Ba2La4SO7 (R3m) | PET-OMAD-S+D3(BJ) (machine-learned potential) (remark: without LO-TO splitting) | highest Γ-point phonon frequency 494 1/cm
Gd3ScO (Pm-3m) | DFT (r2SCAN) (remark: not the ground state) | enthalpy of formation -1.2 eV per atom
Al4B2As3Sb3 (P3m1) | PET-OMat-S (machine-learned potential) (remark: without LO-TO splitting) | highest Γ-point phonon frequency 589 1/cm
Ti3TeSe5 (P31m) | r2SCAN+D3(BJ) | density of states within about 0.4 eV of the Fermi energy 0.336 states/eV per atom | highest Γ-point phonon frequency of the simulation cell 303.1 1/cm | mixing energy relative to TiTe2 and TiSe2 in the P-3m1 structure 4.588 meV atom⁻¹
LiAg4Cl5 (I4/m) | DFT (PBEsol) | enthalpy of formation -0.7 eV per atom
Y2Ni2Te (P-6m2) | optPBE-vdW | c-axis resistivity–mean free path product 25.22 10⁻¹⁶ Ω m²
Cd4ZnS4Te (Imm2) | Stillinger-Weber (force field) | mean atomic volume 25 Å^3/atom
Pd3In (P6_3/mmc) | DFT (LDA) | density of states within about 0.2 eV of the Fermi energy 0.853 states/eV per atom
MgHf2O5 (Cmcm) | MACE-MPA-0 (machine-learned potential) | Debye temperature from elastic wave velocities 416.4 K
Cs2PoI6 (I4/m) | hybrid DFT (HSE06) | calculated band gap 2.1 eV
CuSn2GaO4 (C2/m), +2% uniaxial strain along [001] | hybrid DFT (HSE06) | wavenumber of the lowest-lying optical phonon at the Brillouin zone centre (negative if imaginary) 76.82 1/cm
hexagonal-diamond Ge (P6_3/mmc) | MS2 (remark: doubtful: the gap is so narrow that the bands may be crossed or inverted) | calculated band gap 0.1 eV
Ca4Sn2Te7Se (Pm) | DFT (r2SCAN) | wavenumber of the lowest-lying optical phonon at the Brillouin zone centre (negative if imaginary) 16.64 1/cm
CdHgZn5S7 (R3m) | hybrid DFT (HSE06) | calculated E_g (direct) 1.959 eV | hole effective mass m_h* harmonically averaged over directions 0.566 m_0
AgHgInSe3 (Cm) | DFT (r2SCAN) | wavenumber of the lowest-lying optical phonon at the Brillouin zone centre (negative if imaginary) 17.61 1/cm
W3Ge5As (C2) | DFT (PBEsol) | wavenumber of the lowest-lying optical phonon at the Brillouin zone centre (negative if imaginary) 95.80 1/cm
B3N2P (Imm2), biaxial ε_∥ = +1.2%, (100) plane | GFN1-xTB (tight binding) | mean atomic volume 8 Å^3/atom
MgIn2O4 (Cmcm) | r2SCAN0 | calculated band gap 4.3 eV
β-GaSe (P6_3/mmc), at a pressure of 0.5 GPa | HSE06+D3(BJ) | calculated E_g (direct) 1.886 eV; vs expt.: GaSe (P63/mmc) at ambient pressure: smallest direct gap 1.97 eV (powder, diffuse reflectance)
Hf2S3Se (C2/m) | r2SCAN+D3(BJ) | hole effective mass m_h* harmonically averaged over directions 0.347 m_0
Y10PN (P2/m), +2% biaxial strain in the (001) plane | DFT (r2SCAN) (remark: without LO-TO splitting) | highest Γ-point phonon frequency 370 1/cm
NaInS2 (I-42d) | DFT (r2SCAN) | crystal density 3.163 g/cm³ | average nearest-neighbor distance ⟨d_NN⟩ 2.546 angstrom | cell parameter a 6.473 angstrom | cell length c 10.12 angstrom | ⟨d_NN⟩ (Na site, 4-fold coordination) 2.774 angstrom
Sc3CuGa2AlGe2 (Amm2) | DFT (PBEsol) | resistivity ρ at 300 K 35 uOhm cm
RbMg4Sb3 (R-3m) | DFT (r2SCAN) | calculated band gap 1.0 eV